r2SCAN run on hexagonal ScHf5 (P-62m), (30-32) slab finished: work function = 3.57 eV
r2SCAN run on trigonal ZnAlPS (P3m1) finished: calculated minimum direct band gap = 1.90 eV
HSE06 run on AgIn2AsS2 (I-4m2) finished: calculated minimum direct band gap = 0.80 eV
r2SCAN run on rhombohedral Tb2Fe3Al (R-3m) finished: second-highest principal plasma energy divided by the highest = 0.87, solar absorptance of a flat surface = 41 %, daylight transmittance at a film thickness of 10 nm = 20 %, localised surface plasmon Q factor (−ε_1/ε_2) for 633 nm light = 0.05, reflectance R at λ = 633 nm = 56 %, difference in reflectivity between polarization directions at a wavelength of 633 nm = 4 points
Boltzmann equation in PBEsol run on ZnO, temperature: 300 finished: PBEsol-BTE ⟨κ_lat⟩ at 300 K = 45.88 W/(m·K), lattice thermal conductivity along the least conductive direction at 300 K (BTE, PBEsol) = 43.77 W/(m·K), lattice thermal conductivity anisotropy κ_max/κ_min at 300 K (PBEsol, BTE) = 1.14, average fractional linewidth Γ/ω at T = 300 K from the phonon BTE with PBEsol force constants = 0.75 %, ratio of off-diagonal to total phonon thermal conductivity at 300 K in a PBEsol BTE calculation = 0.20 %; vs experiment: thermal conductivity = 60 W/(m K) (300 K)
HSE06 run on monoclinic Bi4Mn3ScO12 (C2) finished: calculated electronic band gap = 2.22 eV
r2SCAN+rVV10 run on tetragonal Ag2HgSiTe4 (I-4) finished: V/N = 31.0 Å³/atom
r2SCAN run on orthorhombic SmAuAs2 (Pnma) finished: theoretical density = 9.66 g/cm3, formation energy with respect to competing phases = 56 meV per atom, N(E_F) = 0.11 per eV per atom
r2SCAN+U run on monoclinic SrSCl (C2/m) finished: theoretical density = 3.18 g/cm3, formation energy with respect to competing phases = 100 meV per atom
r2SCAN run on monoclinic Ti4Se (P2/c) finished: shear elastic modulus = 37 GPa, Young's modulus = 100 GPa
r2SCAN run on orthorhombic W3B2 (Cmmm) finished: incompressibility = 350 GPa
r2SCAN+U run on Y3WO7 (Cmcm) finished: calculated electronic band gap = 1.49 eV